CdCsDySe<sub>3</sub> (Cmcm, No. 63) was studied in BLYP, where its mean atomic volume equals 35 Å^3/atom. Experiment gives it a volume of 31.00 Å³/atom (153 K, diffraction).

marcasite-type chromium diantimonide was studied in r²SCAN+D3 (remark: D3 may have made this false), where its a-axis lattice constant equals 6.037 Å, its lattice parameter b equals 6.893 Å and its c lattice constant equals 3.289 Å. In the lab, it shows a = 6.02 Å (γ oP6, on the paper's own axes).

GaTi<sub>2</sub> (P6<sub>3</sub>/mmc, No. 194) was studied in SCAN, where its spin magnetic moment μ<sub>S</sub> on the titanium atom equals 0.64 Bohr magnetons.

matlockite-type lanthanum oxychloride was studied in RPBE, where its computed minimum direct band gap equals 4.17 eV.

Within r²SCAN, α-As<sub>2</sub>BaZn<sub>2</sub> (Pnma, No. 62) is found to have a formation energy per atom of -0.8 eV per atom.

Within revTPSS, Cr2AlC MAX phase (P63/mmc) (remark: in its own antiferromagnetic order) is found to have a net magnetic moment μ of 0.0 Bohr magnetons per atom.

Within LDA, α-AlCe<sub>3</sub> is found to have a formation energy per atom of -0.1 eV per atom. In the lab, it shows a formation enthalpy of -22 kcal/mol (298 K).

Within rVV10, KSbSe<sub>2</sub> (P-1, No. 2) is found to have a formation energy per atom of -0.7 eV per atom.